DFT results

Experimentally, Bi2O3 (β, tetragonal, P-421c) has a band gap of 2.58 eV. HSE06 predicts that Bi2O3 (I-43m) has a calculated minimum direct band gap of 0.99 eV.

In the lab, V2O5 (Pmmn) shows a smallest direct gap of 2.3 eV (powder, diffuse reflectance). In the lab, V2O5 (shcherbinaite, Pmmn) shows a density of 3.36 g/cm³ (synthetic). r2SCANh predicts that V$_2$O$_5$ (divanadium pentoxide) (#14) has a calculated minimum direct band gap of 2.96 eV, a mass per unit volume of 3.22 g/cm³ and a formation energy with respect to competing phases of 8 meV per atom.

HSE06 predicts that BiCs (#19) has a calculated minimum direct band gap of 0.78 eV.

HSE06 gives Nb$_2$CdTl$_4$O$_8$ (#2) a calculated minimum direct band gap of 3.42 eV, a calculated SOC-corrected band gap of 3.34 eV, a mass per unit volume of 6.26 g/cm³ and a formation energy with respect to competing phases of 23 meV per atom.

HSE06 gives Zr$_4$O$_5$N$_2$ (#42) a calculated minimum direct band gap of 4.18 eV.

r2SCAN predicts that TaSi$_2$N$_4$ (#194) has a calculated minimum direct band gap of 0.52 eV.

r2SCANh predicts that Ga$_2$Te (#138) has a calculated minimum direct band gap of 0.95 eV, a calculated SOC-corrected band gap of 0.95 eV, a mass per unit volume of 5.21 g/cm³ and a formation energy with respect to competing phases of 13 meV per atom.

HSE06 predicts that NaCaLaZn3O6 (P212121) has a calculated minimum direct band gap of 3.81 eV.